La3Co (Pnma): theory against experiment

### Band gap
| source | value | notes |
|---|---|---|
| measured | 0 eV | a metal, no gap |
| DFT-PBEsol | 0.00 eV | calculated |
| r²SCAN+rVV10 | 0.00 eV | calculated |
| AM05 | 0.00 eV | calculated |
| DFT-HSE06 | 0.00 eV | calculated |
| r²SCAN+SOC | 0.00 eV | calculated |
| vdW-DF2 | 0.00 eV | calculated |
| SOGGA | 0.00 eV | calculated |
| DFT-r2SCAN | 0.00 eV | calculated |